Computed values

Calculations on a (11-20) film of GeTe (about 10 Å thick, with Cd for the outermost Ge) with LDA yield a workfunction of 4.8 eV.
With revPBE+D3(BJ), we obtain for the (11-20) surface of In3GaN3As (P3m1) (8.9 Å film) (remark: doubtful) a workfunction of 4.1 eV.
With r2SCAN, we obtain for the (010) surface of WSiGe (Pmmn) (16.0 Å thin film) a workfunction of 4.6 eV.
Calculations on the (100) surface of BiSbTe3 (Immm) (4.6 Å thin film) with PBE yield a workfunction of 3.7 eV.
With PW91, we obtain for the (100) surface of Ti2SiGe3 (C2) (8.7 Å film) a workfunction of 4.3 eV.
With r2SCAN+rVV10, we obtain for a freestanding sheet of TiMo3Te8 (Pm) (1L) (remark: doubtful) a workfunction of 5.1 eV.
Measurements on NbSe2 (P63/mmc) find a work function of 5.9 eV. Calculations on a freestanding sheet of niobium(IV) selenide (P63/mmc) (N = 2 layers) with r2SCAN+rVV10 yield a workfunction of 5.8 eV.
With PBE, we obtain for the (010) surface of orthorhombic Sr2Si (Pnma) (5.2 Å film) a workfunction of 2.2 eV.
As measured, the (111) surface of Mo (Im-3m) has a work function of 4.55 eV (bcc, single crystal, (111) face). Calculations on the (111) surface of molybdenum (4.6 Å thin film) with LDA yield a workfunction of 3.6 eV.
With PBEsol, we obtain for the (11-20) surface of titanium monoarsenide (P63/mmc) (7.2 Å thin film) a workfunction of 4.4 eV.
Calculations on the (11-20) surface of Ga2AsBi (R3m) (6.3 Å thin film) with revPBE yield a workfunction of 4.3 eV.
Calculations on the (010) surface of TaNb2C3 (Immm) (8.9 Å film) with r2SCAN yield a workfunction of 3.4 eV.